Simulation summary

r2SCAN predicts that cubic TiVRhGa (F4̄3m) has a maximum local spin moment of 2.423 Bohr magnetons. optPBE-vdW gives a nanosheet of CuB₂C₈N₈ a maximum local spin moment of 0.684 Bohr magnetons. HSE06 gives the (001) facet of orthorhombic TlMnCl₃ (Pnma) (14.4 Å film) a maximum local spin moment of 4.594 Bohr magnetons. r2SCAN gives rhombohedral Zn₁₇BS₁₈ (R3m) (remark: doubtful: the moment doesn't fit the electron count, so bands are partly filled on this k-mesh) a maximum local spin moment of 0.104 Bohr magnetons. HSE06 gives a neutral F interstitial in Cs3IrF6 (C2/m) (30-atom cell) (remark: doubtful: differences from other cells or methods may come from unequal k-meshes, smearings or other settings) a maximum local spin moment of 0.641 Bohr magnetons. HSE12 predicts that trigonal FePd₂O₆ (P3̄1m) has a maximum local spin moment of 2.354 Bohr magnetons. r2SCAN gives rhombohedral CsTmS₂ (R3̄m) a maximum local spin moment of 1.842 Bohr magnetons. optB88-vdW+U gives tetragonal MnBi₂S₄ (I4₁/amd) a maximum local spin moment of 4.410 Bohr magnetons. r2SCAN predicts that LiMnPO4 (Cmcm) (remark: not the ground state) has a maximum local spin moment of 4.399 Bohr magnetons. Experimentally, LiMnPO4 (Pnma) has an ordered moment of 4.29 μB (for Mn). HSE06 predicts that cubic BaSrNiMoO₆ (F4̄3m) has a maximum local spin moment of 1.725 Bohr magnetons. r2SCAN gives a slab model of the (001) surface of Pb₂RuBiO₆ (about 8 Å thick (on the ordered crystal's own axes), with Sr for the outermost Pb) a maximum local spin moment of 1.945 Bohr magnetons. HSE06 gives tetragonal SrCaCoMoO₆ (I4̄) a maximum local spin moment of 2.697 Bohr magnetons. HSE06 predicts that a slab model of the (110) surface of TiVO₄ (about 14 Å thick ({112} on the underlying tetragonal axes), with Se for the outermost O) has a maximum local spin moment of 1.098 Bohr magnetons. PBEsol gives rhombohedral KVS₂O₈ (R3̄) a maximum local spin moment of 1.619 Bohr magnetons. r2SCAN predicts that the (010) facet of monoclinic In₂MnZr₂Se₆ (C2/m) (11.3 Å film) has a maximum local spin moment of 4.358 Bohr magnetons. DD-r²SCANH predicts that a neutral interstitial H atom in tetragonal NaBe₄As₃ (P4/mmm) (64-atom cell) (remark: doubtful: differences from other cells or methods may come from unequal k-meshes, smearings or other settings) has a maximum local spin moment of 0.569 Bohr magnetons. r2SCAN gives the (112̄0) facet of rhombohedral V₂CGe (R3m) (7.4 Å film) (remark: doubtful) a maximum local spin moment of 0.985 Bohr magnetons. r2SCAN predicts that a Se-for-Sb substitution in monoclinic BaMg₂Sb₂ (C2/c) (1 in 16) has a maximum local spin moment of 0.018 Bohr magnetons. HISS predicts that the (010) facet of orthorhombic TmSeO₃Cl (Pnma) (6.9 Å film) has a maximum local spin moment of 1.969 Bohr magnetons. r2SCAN gives the (001) facet of orthorhombic TlFeBr₃ (Pnma) (15.1 Å film) a maximum local spin moment of 3.592 Bohr magnetons. Hartree-Fock predicts that Cr3GaTiSe8 (R3m) has a maximum local spin moment of 3.208 Bohr magnetons. PBE0 gives orthorhombic HfMoZr₆O₁₆ (I222) a maximum local spin moment of 1.671 Bohr magnetons. r2SCAN predicts that the (100) facet of tetragonal Ba₂UCuO₆ (I4/m) (11.4 Å film) has a maximum local spin moment of 0.642 Bohr magnetons. HSE03 gives tetragonal Cs₂RhF₄Cl₂ (I4/mmm) a maximum local spin moment of 0.695 Bohr magnetons. PBEsol predicts that tetragonal Ba₃Tb₂O₅Cl₂ (I4/mmm) has a maximum local spin moment of 5.760 Bohr magnetons. PBEsol predicts that the (100) facet of monoclinic SrCuNiF₆ (C2) (10.8 Å film) has a maximum local spin moment of 1.703 Bohr magnetons. r2SCAN predicts that the (010) facet of orthorhombic Cu₂V₂O₇ (Fdd2) (10.2 Å film) (remark: not the ground state) has a maximum local spin moment of 0.684 Bohr magnetons. HISS gives a Fe-for-Ru substitution in orthorhombic RuCuO₄ (Pnc2) (1 in 4) a maximum local spin moment of 3.080 Bohr magnetons. r²SCAN+rVV10 gives monoclinic Mg₅NiO₆ (C2/m) a maximum local spin moment of 1.643 Bohr magnetons. HSE06 gives Ce2Br5 (P21/m) a maximum local spin moment of 1.166 Bohr magnetons. r2SCAN predicts that A-type Ho₂O₃ (remark: not the ground state) has a maximum local spin moment of 3.894 Bohr magnetons. r2SCAN gives a Cd-for-Al substitution (next to 8 Al and 4 W) in tetragonal Ti₂WAgAl₈ (P4mm) (1 in 16) (remark: doubtful: a missing or small moment may come from starting with too little spin, or none) a maximum local spin moment of 0.000 Bohr magnetons.